DFT results

[PET-OMat-S (machine-learned potential)] FeCo4 (Immm, no. 71): bulk modulus = 175 GPa
[GGA-PBE] TaNbAsP (Imm2, no. 44): formation energy = -0.80 eV per atom
[MACE-MPA-0 (machine-learned potential)] Sr2HfTiO6 (I4/m, no. 87) (remark: without LO-TO splitting): highest zone-center phonon frequency = 795 cm⁻¹
[PBE+D3(BJ)] RhAsI (P3m1, no. 156): density of states within about 0.2 eV of the Fermi level = 0.476 states/eV per atom, mean Fermi velocity = 5.157 10⁵ m/s
[HSE] GeBi2Sb2Te7 (P3m1, no. 156), neutral Te vacancy defect (site 7 of 7), 48 atoms/cell (remark: doubtful: the step to a band edge, which was taken from another method's bands, may not hold here): calculated widest gap near the Fermi level = 0.585 eV, calculated gap between filled and empty levels = 0.585 eV
[GGA-PBEsol] Ti4HgPbC2 (P-6m2, no. 187): lattice constant a = 3.136 Å, lattice constant c = 13.87 Å
[rVV10] Sn3WS4Se4 (P-6m2, no. 187): calculated band gap = 0.00 eV
[GGA-PBE] TaNb2P3 (P-6m2, no. 187), substitutional Mn on the Nb site, substituted fraction x = 1/8: substitution energy = 1.92 eV
[HSE06@PBE] (010)-oriented Ga3AlPAs3 surface (Cm, no. 8), slab thickness = 7.9 Å: calculated band gap = 1.75 eV
[HSEsol] Ga2BSbAs2 (P3m1, no. 156): calculated smallest direct gap = 1.441 eV
[GGA-PBEsol] Sr2HfRuO6 (I4/m, no. 87), substitutional N on the O site (6-fold site), dopant: N, 16.7%: spin polarisation near the Fermi level = 8.53 %, net spin moment of the cell = 2.03 μB, largest spin moment on one atom = 0.801 μB
[LDA] Li2Y (Fd-3m), neutral O interstitial, 24-atom cell (remark: doubtful: the average over energy may be far from the value at the Fermi level itself, and can even change the other way): density of states within about 0.4 eV of the Fermi level = 0.871 states/eV per atom
[PBE+D4] Ga4AlAs5 (I-4), (100) surface, 9.0 Å film: ionization potential = 4.87 eV
[GGA-PBE] NaLi3H8O4Cl4 (C2/m, no. 12): volume = 12.4 Å³ per atom
[GGA-PBEsol] rutile SnO2 (P4_2/mnm, no. 136): volume = 12.2 Å³ per atom [observed: volume 11.91 Å³/atom (diffraction)]
[GGA-PBEsol] (010)-oriented InAlGa2S6 surface (Cm, no. 8), slab thickness = 7.4 Å: ionization potential = 5.38 eV
[GGA-PBEsol] BaPbF6 (R-3m, no. 166), neutral F vacancy defect, 24-atom supercell at +1.6% (0001) epitaxial strain: mean outward shift of the defect site's first shell of neighbours = -0.022 Å, largest shift of a host atom = 0.358 Å
[PBE+D3(BJ)] α-GaGeTe, ultrathin sheet, layer count 1: ionization potential = 5.01 eV
[GGA-PBE] HgIn (R-3m, no. 166), neutral Hg vacancy defect, Hg-rich environment, 32 atoms per supercell (remark: doubtful): formation energy = 0.22 eV
[r²SCAN] Al2Cu (C2/m, no. 12) (remark: doubtful): density of states within about 0.4 eV of the Fermi level = 0.320 states/eV per atom
[SCAN] thortveitite-type Y2Si2O7, neutral interstitial Y, 33 atoms/cell: net spin moment of the cell = 1 μB, largest spin moment on one atom = 0.177 μB
[GGA-PBE] (11-20)-oriented Mg3ZnO4 surface (P3m1, no. 156), slab thickness = 8.2 Å: mean distance to the nearest neighbour = 1.943 Å, distance between the film's outermost nuclei = 6.594 Å, shortest distance between two atoms = 1.881 Å
[GGA-PBEsol] (001)-oriented NaCl-type RbH surface, slab thickness = 11.9 Å (remark: doubtful): shortest distance between two atoms = 2.915 Å
[LDA] SrSnP (P4/nmm): density of states within about 0.2 eV of the Fermi level = 0.279 states/eV per atom
[PBE0@PBE] (110)-oriented HfGeTe4 surface (Cmc2_1, no. 36), slab thickness = 7.7 Å: calculated smallest direct gap = 1.645 eV
[HSE] K2RbCl3 (I4/mmm): calculated widest gap near the Fermi level = 6.430 eV, calculated gap between filled and empty levels = 6.430 eV
[LDA] CsCl (Cmmm, no. 65), substitutional S on the Cl site, biaxial ε_∥ = -3% on (110), 25% S: calculated widest gap near the Fermi level = 3.383 eV, calculated gap between filled and empty levels = 0.000 eV [observed: undoped CsCl (Pm-3m): band gap 8.3 eV]
[GGA-PBE] Na3ClI2 (P-3m1), (11-20) surface, 4.4 Å film: mean distance to the nearest neighbour = 2.841 Å, distance between the film's outermost nuclei = 2.826 Å, shortest distance between two atoms = 2.651 Å
[PBE+rVV10L] Ni2MgSn (Fm-3m), (110) surface, 10.8 Å film: work function = 4.24 eV
[GGA-PBEsol] NbReSi4 (P-1, no. 2): density of states within about 0.4 eV of the Fermi level = 0.209 states/eV per atom
[vdW-DF-C09] In4Al2P3Sb3 (P3m1), neutral Sb vacancy (next to 3 Al and 1 In), 36-atom cell (remark: doubtful: the moment doesn't fit the electron count, so bands are partly filled on this k-mesh): net spin moment of the cell = 0.549 μB, largest spin moment on one atom = 0.091 μB
[GGA-PBE] In2GaAlSeS5 (P1, no. 1): volume = 21.0 Å³ per atom